First-principles data

crystal; symmetry; system; measured; functional; V/N [Å^3/atom]
ordered CdSe0.5Te0.5; P4/mmm; -; -; DFT (LDA); 23.7
LaPtGe; P63/mmc; -; -; DFT (r2SCAN); 23.0
beta-TaNO; -; +2% biaxial strain in the (001) plane; unstrained TaNO (P21/c): volume = 10.66 Å³/atom (diffraction); PET-MAD-S 1.6 (machine-learned potential); 11.0
ordered NaIn0.5Ga0.5S2; I-4; -; -; DFT-PBEsol; 24.3
ordered Sc0.25Ga0.25Al0.5N; Cm; -3% uniaxial strain along [001]; -; SevenNet-l3i5+D3(BJ) (machine-learned potential); 11.5
BaCaZnBi2; Cmc21; -; -; DFT-PBEsol; 32.0
PdCl4 (palladium(IV) chloride); I41md; -; -; hybrid DFT (HSE06); 23.9
Ru3Pt2Ni; P4/mmm; -0.75% biaxial strain in the (100) plane; -; DFT-PBEsol; 13.3
IrSF; P3m1; at 6 GPa; -; HSE06+D3; 14.1
ordered Ba0.5Sr0.5CaOS; P3m1; -; -; DFT (LDA); 23.3
MgSe (magnesium selenide); P42/mnm; -; -; DFT-PBEsol; 27.3
ordered Mg0.6Hg0.4Se0.6Te0.4; Cm; -; -; DFT-PBEsol; 29.6
Mg3S2Se; Cc; -; -; PBE0; 23.8
AuInSn2; P4mm; -; -; DFT-PBEsol; 23.2
hexagonal diamond elemental silicon; -; +3% biaxial strain in the (10-10) plane; unstrained Si (Fd-3m): volume = 20.02 Å³/atom (300 K, diffraction); WC; 21.0
Ba2CuZnGe2; P-6m2; -; -; DFT (r2SCAN); 26.9